DFT results

formula & symmetry & system & method & remark & compression modulus [GPa] & measured \\
\hline
Cu3Au-type AuAg3 & - & - & revPBE+D3(BJ) & - & 137 & - \\
Mn3CoO4 & R-3m, no. 166 & - & MACE-MPA-0 (machine-learned potential) & - & 171 & - \\
ZrTiPdSi3 & Amm2, no. 38 & - & PET-OMat-S (machine-learned potential) & - & 125 & - \\
SrGeTi2O6 & P4mm, no. 99 & - & MACE-MPA-0 (machine-learned potential) & doubtful: it relaxed to a cell whose proportions differ from the given one's by over 8% & 69 & - \\
zirconium oxide (ZrO2) & C2/m, no. 12 & - & DFT (PBE) & - & 159 & ZrO2 (P21/c): bulk modulus 187 GPa (single crystal, average of single-crystal elastic constants from Brillouin scattering) \\
Pt3In & Pm-3m, no. 221 & lattice fixed to that of Pt3Ag & MACE-MPA-0 (machine-learned potential) & - & 235 & - \\
Mn6In2CN & P4/mmm, no. 123 & - & PET-OMat-S (machine-learned potential) & - & 74 & - \\
hexagonal yttrium(III) oxide & P-3m1, no. 164 & - & DFT (PBE) & - & 139 & Y2O3 (Ia-3): bulk modulus 145 GPa \\
Lu2CdS4 & Fd-3m, no. 227 & - & MACE-MPA-0 (machine-learned potential) & - & 66 & - \\
RuCuAl & F-43m, no. 216 & - & DFT (PBE) & doubtful & 144 & - \\
GaAlBAs3 & P3m1, no. 156 & - & DFT (PBE) & - & 75 & - \\
MnFeCo6 & P4/mmm, no. 123 & - & PET-OMat-S (machine-learned potential) & - & 92 & - \\
ordered Ba0.5Sr0.5F2 & P4/nmm, no. 129 & - & DFT (PBEsol) & - & 67 & - \\
ordered Ga0.8Al0.2As & Cm, no. 8 & - & PET-OMat-S+D3(BJ) (machine-learned potential) & - & 68 & - \\
ZrMo3Fe3Si6 & Cmm2, no. 35 & - & PET-OMat-S (machine-learned potential) & not the ground state & 172 & - \\
wurtzite InN & P63mc & - & r2SCAN meta-GGA & - & 140 & bulk modulus 125.5 GPa (wurtzite, X-ray diffraction) \\